{"compound": "Ti4SiC2As", "space_group": "P-6m2", "system": "(11-20) surface, 7.7 Å film", "method": "PBEsol", "work function φ [eV]": 3.80}
{"compound": "Cd6NiPtAu4", "space_group": "I4/mmm, no. 139", "method": "MS0", "electronic DOS in a window of about ±0.4 eV centered on the Fermi energy [states/eV per atom]": 0.344}
{"compound": "In2S3", "space_group": "P21/m, no. 11", "method": "HSE06", "calculated energy band gap [eV]": 2.22, "measured": "In2S3 (I41/amd): band gap 2.12 eV (powder, optical characterisation)"}
{"compound": "Hf4CrN5", "space_group": "R-3m, no. 166", "system": "neutral V_Cr, 40-atom cell", "method": "r2SCAN", "electronic DOS in a window of about ±0.4 eV centered on the Fermi energy [states/eV per atom]": 0.260, "spin polarization P close to the Fermi level [%]": -5.77, "maximum site-projected spin moment [Bohr magnetons]": 2.289}